Computed values

compound	symmetry	expt.	method	result
AuCu3-type TmIn3	-	-	vdW-DF3-opt2	E_f -0.39 eV per atom
ytterbium(II) chloride	Pbca	volume 25.61 Å³/atom (diffraction)	PBE0	volume per atom 26.1 Å3/atom
δ-molybdenum mononitride	P63mc	-	rVV10	second-order elastic constant C33 673 GPa; second-order elastic constant C44 236 GPa; second-order elastic constant C66 161 GPa
monticellite (calcium magnesium orthosilicate)	-	a = 11.11, b = 6.389, c = 4.828 Å (diffraction, on the paper's own axes)	r²SCAN	a-axis length 11.085 angstrom; unit-cell parameter b 6.356 angstrom; unit-cell parameter c 4.809 angstrom